{"compound": "Ca-Eu-Sn compound CaEuSn4", "space_group": "P2/m", "method": "PBEsol+SOC", "magnetization M [μB/atom]": 1.15}
{"compound": "w-BN", "space_group": "P63mc", "system": "+2.4% uniaxial strain along [1-100]", "method": "r2SCAN", "mean atomic volume [A^3/atom]": 6.0, "lab value": "unstrained BN (F-43m): volume = 5.91 Å³/atom (diffraction)"}